DFT results

r2SCAN meta-GGA run on beta-arsenic telluride (R3̄m, rhombohedral) finished: theoretical direct band gap = 0.49 eV [observed: As2Te3 (C2/m): band gap 1.0 eV (298 K)]
HSE06 hybrid DFT run on monoclinic SrRuH₈ (P2₁/m, monoclinic) finished: theoretical direct band gap = 3.79 eV
BEEF-vdW run on rhombohedral strontium uranate (R3̄m, rhombohedral) finished: theoretical direct band gap = 2.09 eV
r2SCAN meta-GGA run on rhombohedral strontium carbonate (R3m, rhombohedral) finished: theoretical direct band gap = 5.34 eV
HSE06 hybrid DFT run on monoclinic NaSb(PO₄)₂ (C2/m, monoclinic) finished: theoretical direct band gap = 4.77 eV
HSE06 hybrid DFT run on rhombohedral Li₃Sc₆Pt₄Sb₇ (R3, rhombohedral) finished: theoretical direct band gap = 0.94 eV, crystal density = 7.33 g/cm³, formation energy with respect to competing phases = 129 meV atom⁻¹
HSE06 hybrid DFT run on rhombohedral LuAuO₂ (R3̄m, rhombohedral) finished: theoretical direct band gap = 3.54 eV, bandgap calculated with spin–orbit coupling (SOC) = 3.25 eV, crystal density = 10.62 g/cm³, formation energy with respect to competing phases = 31 meV atom⁻¹
HSE06 hybrid DFT run on monoclinic K₃ScCl₆ (P2₁/c, monoclinic) finished: theoretical direct band gap = 5.55 eV
HSE06 hybrid DFT run on LuTiO3Cl (C2/m) finished: theoretical direct band gap = 4.88 eV
HSE06 hybrid DFT run on Rb2Zn3Te4 (C222) finished: theoretical direct band gap = 2.17 eV, crystal density = 4.87 g/cm³, formation energy with respect to competing phases = 28 meV atom⁻¹
HSE06 hybrid DFT run on Mg2ScTaO6 (R-3) finished: theoretical direct band gap = 6.21 eV
HSE06 hybrid DFT run on monoclinic K₃BAs₂ (C2/c, monoclinic) finished: theoretical direct band gap = 2.39 eV
HSE06 hybrid DFT run on monoclinic strontium chlorite (C2/m, monoclinic) finished: theoretical direct band gap = 4.51 eV
HSE06 hybrid DFT run on rhombohedral RbNa(IO₃)₂ (R3, rhombohedral) finished: theoretical direct band gap = 4.41 eV
HSE06 hybrid DFT run on tetragonal Cd₅Sb₂Br₄ (I4̄, tetragonal) finished: theoretical direct band gap = 1.64 eV
HSE06 hybrid DFT run on tetragonal KTl₃F₄ (P4mm, tetragonal) finished: theoretical direct band gap = 3.65 eV
HSE06 hybrid DFT run on rhombohedral RbHSO₃ (R3m, rhombohedral) finished: theoretical direct band gap = 7.86 eV
r2SCAN meta-GGA run on rhombohedral La₂SF₄ (R3̄m, rhombohedral) finished: theoretical direct band gap = 3.90 eV
r2SCAN meta-GGA run on cubic Na₂BaFeH₆ (F4̄3m, cubic) finished: theoretical direct band gap = 1.64 eV
HSE06 hybrid DFT run on tetragonal ordered In₀.₅Al₀.₅N (I4̄2d, tetragonal) finished: theoretical direct band gap = 2.58 eV, crystal density = 5.58 g/cm³, formation energy with respect to competing phases = 76 meV atom⁻¹ [observed: In0.5Al0.5N (alloy, wurtzite, P63mc): optical gap 2.56 eV (film, sputtered on sapphire, degenerate n-type 10^20-10^21 cm-3, Burstein-Moss shifted)]
HSE06 hybrid DFT run on orthorhombic barium magnesium fluoride (Cmc2₁, orthorhombic) finished: theoretical direct band gap = 9.45 eV [observed: optical gap 9.5 eV (absorption onset from transmission and excitation spectra)]
HSE06 hybrid DFT run on monoclinic PbZr(AsO₄)₂ (C2/m, monoclinic) finished: theoretical direct band gap = 5.26 eV
r2SCAN meta-GGA run on K2PbSnO3 (P21) finished: theoretical direct band gap = 1.85 eV
HSE06 hybrid DFT run on orthorhombic KSbCl₄ (Cmc2₁, orthorhombic) finished: theoretical direct band gap = 1.63 eV
HSE06 hybrid DFT run on phenakite-type FLiBe finished: theoretical direct band gap = 10.10 eV
HSE06 hybrid DFT run on KCa(CO3)F (P-6m2) finished: theoretical direct band gap = 6.17 eV
HSE06 hybrid DFT run on Sr2ZnTeO6 (I4/m) finished: theoretical direct band gap = 3.51 eV [observed: Sr2ZnTeO6 (C2/m): band gap 4.14 eV (powder, 298 K, diffuse reflectance)]
HSE06 hybrid DFT run on triclinic CdAlCl₄ (P1̄, triclinic) finished: theoretical direct band gap = 4.14 eV
HSE06 hybrid DFT run on AgSc(SO4)2 (C2/m) finished: theoretical direct band gap = 5.21 eV
HSE06 hybrid DFT run on HgZnSe2 (I-42d) finished: theoretical direct band gap = 1.00 eV
HSE06 hybrid DFT run on tetragonal Ca₂BCF₃ (P4/mbm, tetragonal) finished: theoretical direct band gap = 0.79 eV
HSE06 hybrid DFT run on orthorhombic yttrium fluoroselenide (Cmcm, orthorhombic) finished: theoretical direct band gap = 2.56 eV